Calculated properties

Mg<sub>2</sub>SnGeO<sub>6</sub> (R3), +2.25% shear strain between [0001] and [11-20] by GGA-PBE => strain energy 1.146 meV atom⁻¹, shear stress 1.500 GPa
CsBe2BO3F2 (R32) by MACE-MPA-0 (machine-learned potential) => atomic volume 15 A^3/atom [measured: volume = 13.58 Å³/atom (293 K, diffraction)]
titanium orthosilicate (I4<sub>1</sub>md), at 3 GPa by GGA-PBE => unit-cell edge length a 6.212 angstrom, lattice constant c 5.741 angstrom, density 4.197 g/cm3, average nearest-neighbor distance 1.798 angstrom, d<sub>min</sub>(O–first shell) 1.749 angstrom, longest O–neighbour distance in the first coordination sphere 1.977 angstrom
SnMoO5 (Amm2), at 5 GPa by GGA-PBEsol => unit-cell edge length a 3.768 angstrom, b-axis length 3.754 angstrom, lattice constant c 13.38 angstrom, density 5.170 g/cm3, average nearest-neighbor distance 1.877 angstrom, d<sub>min</sub>(Sn–first shell) 1.922 angstrom
SnMoSe4 (P-6m2) by HSEsol => computed band-gap energy 0.0 eV
B2 YZn, +1% biaxial strain in the (111) plane by GGA-PBE => softest optical mode frequency at q = 0 (negative if unstable) 144.9 cm⁻¹
mercury monochloride (Pm-3m) by LDA (remark: doubtful: it includes the strain energy of another functional's geometry) => energy per atom referenced to the I4/mmm structure 428.3 meV atom⁻¹
tetratantalum hafnium pentacarbide (Immm), -1% uniaxial strain along [001] by MACE-MPA-0 (machine-learned potential) => atomic volume 11 A^3/atom
InGa4As5 (R3m) by GGA-PBEsol => formation energy -0.3 eV atom⁻¹
RbNbNCl (P-6m2) by GGA-PBE (remark: doubtful: it includes the strain energy of another functional's geometry) => formation energy -0.5 eV atom⁻¹
Ag<sub>4</sub>PdNiSn<sub>2</sub> (Pm) by PBE+rVV10L (remark: doubtful: it includes the strain energy of another functional's geometry) => formation energy -0.1 eV atom⁻¹
BaCdBiF (P4/nmm) by GGA-PBE (remark: doubtful: the gap is so narrow that the bands may be inverted) => CBM effective mass 0.17 m0